DFT results

crystal	space group	system	theory	result	experiment
Zr2TiN3	#71	-	DFT (r2SCAN)	volume 11.3 Å³/atom	-
(11-21)-oriented YPd2B surface	#180	-	DFT (r2SCAN)	surface energy 1.71 J/m2	-
carbon tetrafluoride	#15	-	r²SCAN+D4	volume 12.6 Å³/atom	volume = 13.32 Å³/atom (diffraction)
Fe6Ga2Al	#12	double counting: fixed, bands: r2scan, kelvin: 600	r²SCAN+DMFT at 600 K with a fixed double counting, paramagnetic	paramagnet's gap by DMFT 0.0 eV; lasting local moment by DMFT 1.88 μB; largest instantaneous local moment along one axis by DMFT 2.36 μB	-